Simulation summary

Hf4Se7Te (space group P3m1) / r2SCAN+D3(BJ) / volume per atom 25.9 Å3/atom
PbCrF4 (space group C2/m) / r2SCAN meta-GGA / volume per atom 15.6 Å3/atom
LiH3O2 (space group C2/m) / rev-vdW-DF2 / volume per atom 7.5 Å3/atom [experiment: volume 7.59 Å³/atom (diffraction)]
Hg3Mg5S7Se (space group P3m1), (0001) in-plane biaxial strain of +2% / DFT (PBEsol) / volume per atom 24.5 Å3/atom
Cu4PdSn (space group C2) / HSE12s / volume per atom 14.2 Å3/atom
Be2Ge2PSbAs2 (space group P1), P1 ordering, 67% unlike pairs / DFT (PBEsol) (remark: doubtful: it relaxed to a cell whose proportions differ from the given one's by over 8%) / volume per atom 20.2 Å3/atom
La2AsN (space group R-3m) / r2SCAN meta-GGA / volume per atom 23.6 Å3/atom
TiWNiAl5 (space group P2), -1.5% uniaxial strain along [010] / r2SCAN meta-GGA / volume per atom 14.4 Å3/atom
ScAl6GaAs8 (space group P3m1) / PET-MAD-S 1.6 (machine-learned potential) / volume per atom 23.6 Å3/atom
Ga2B4N5Sb (space group P3m1) / rVV10 / volume per atom 11.4 Å3/atom
MgAt2 (space group I-42d) / DFT (PBEsol) / volume per atom 43.1 Å3/atom
strontium zirconate (space group Cmcm) / r2SCAN meta-GGA / volume per atom 14.0 Å3/atom [experiment: SrZrO3 (Pnma): volume 13.79 Å³/atom (diffraction)]
C8H20AsLiO4 (space group C2/c), at 3 GPa / SevenNet-l3i5+D3(BJ) (machine-learned potential) / volume per atom 7.1 Å3/atom
LiNbPt2 (space group P4/mmm), (001) in-plane biaxial strain of +1% / r2SCAN meta-GGA / volume per atom 14.6 Å3/atom
BaCa2Sn (space group Cmcm), (001) in-plane biaxial strain of +1.6% / MACE-MPA-0 (machine-learned potential) (remark: doubtful: it relaxed to a cell whose proportions differ from the given one's by over 8%) / volume per atom 40.6 Å3/atom
Sc3Ti5N8 (space group R-3m) / DFT (PBEsol) / volume per atom 9.9 Å3/atom